Simulation summary

| formula | space group | case | method | electron affinity [eV] | lab value |
|---|---|---|---|---|---|
| Se2Te | - | sulfur-for-selenium substitution (SSe) in a sheet, 1 in 24 | r²SCAN | 5.15 | - |
| SnS | I4/m | (100) surface, 11.1 Å film | WC | 3.85 | SnS (orthorhombic (GeS-type, Pnma)): electron affinity = 3.78 eV ((100) face, photoemission plus optical absorption) |
| ordered Hg0.4Zn0.6Se0.8Te0.2(010) slab | Imm2 | 6.3 Å film | PBEsol | 4.25 | - |
| Al2GeO5(001) slab | Cmcm | 9.4 Å film | SCAN | 3.83 | - |